Computed values

Cd3SeTe2 (P3m1) (at 6 GPa) was studied in PBE+D3, where its average volume per atom equals 30 Å³/atom. Within PBE+D3, InS (#194) is found to have an average volume per atom of 27 Å³/atom. Experimentally, InS (Pnnm) has a volume of 23.29 Å³/atom (diffraction). Within LDA, cubic PbTiO$_3$ (#221) is found to have an average volume per atom of 12 Å³/atom. Measurements on PbTiO3 (P4mm) find a volume of 12.63 Å³/atom (diffraction). InAl$_2$N$_3$ (#156) ([11-20] axis strained uniaxially by +1%) was studied in GGA-PBE, where its average volume per atom equals 12 Å³/atom. Within rigid-ion Morse (force field), ZnSnO$_3$ (#12) (pressure: 6 GPa) is found to have an average volume per atom of 12 Å³/atom. Within PBE+D3(BJ), NaCl-type SnSb (biaxial ε$_∥$ = +0.8%, (001) plane) is found to have an average volume per atom of 29 Å³/atom. Experiment gives unstrained SnSb (Fm-3m) a volume of 28.79 Å³/atom (diffraction). Within r²SCAN, Hf$_3$ZrC$_2$N$_2$ (#139) (biaxial ε$_∥$ = -2.25%, (001) plane) is found to have an average volume per atom of 12 Å³/atom. Within GGA-PBE, Sn3Ge4Si5 (P3m1) (-0.5% biaxial strain in the (0001) plane) is found to have an average volume per atom of 25 Å³/atom. Within GGA-PBE, PbZrO$_3$ (#38) (biaxial ε$_∥$ = +2.4%, (001) plane) is found to have an average volume per atom of 15 Å³/atom. Experimentally, unstrained PbZrO3 (Amm2) has a volume of 14.36 Å³/atom (diffraction). Within GGA-PBE, ScInAl$_2$N$_4$ (#156) is found to have an average volume per atom of 13 Å³/atom. K2NiF4-type Ca2SiO4 (I4/mmm) (+1% biaxial strain in the (110) plane) was studied in vdW-DF-cx, where its average volume per atom equals 11 Å³/atom. As measured, unstrained Ca2SiO4 (P21/c) has a volume of 12.33 Å³/atom (diffraction). TiTaSe$_2$Te$_2$ (#187) was studied in rVV10, where its average volume per atom equals 26 Å³/atom. Within GGA-PBEsol, BaCaTi2O6 (Fm-3m) (-1.5% biaxial strain in the (111) plane) is found to have an average volume per atom of 12 Å³/atom. Within rev-vdW-DF2, GaAlBN$_3$ (#63) is found to have an average volume per atom of 10 Å³/atom. In2PAs (P-4m2) was studied in PET-OMAD-S (machine-learned potential), where its average volume per atom equals 27 Å³/atom. In6Se7 (P21/m) was studied in r²SCAN, where its average volume per atom equals 26 Å³/atom. Experiment gives In6Se7 (P21) a volume of 25.55 Å³/atom (diffraction). Within GFN1-xTB (tight binding), InAlPAs (#160) (biaxial ε$_∥$ = -2%, (0001) plane) is found to have an average volume per atom of 23 Å³/atom. 4H-GeC (P63mc) (started as P63mc) was studied in MACE-MPA-0 (machine-learned potential), where its average volume per atom equals 12 Å³/atom. Within GGA-PBEsol, ScInO$_3$ (#194) is found to have an average volume per atom of 13 Å³/atom. LuNi$_4$P$_2$ (#136) (biaxial ε$_∥$ = +0.75%, (100) plane) was studied in GGA-PBEsol, where its average volume per atom equals 12 Å³/atom. Within PET-OMat-S (machine-learned potential), InGa3As2Sb2 (Pm) (-3% biaxial strain in the (001) plane) is found to have an average volume per atom of 27 Å³/atom. CuPt-ordered InGaSb$_2$ (biaxial ε$_∥$ = +1%, (0001) plane) was studied in PET-OMat-S (machine-learned potential), where its average volume per atom equals 34 Å³/atom. Within r²SCAN, V (#229) (biaxial ε$_∥$ = +0.5%, (110) plane) is found to have an average volume per atom of 13 Å³/atom. When unstrained V (Im-3m) is measured, the volume is 13.72 Å³/atom (diffraction). Al$_4$Sb$_3$P (#215) ([111] axis strained uniaxially by +1%) was studied in GGA-PBEsol, where its average volume per atom equals 27 Å³/atom.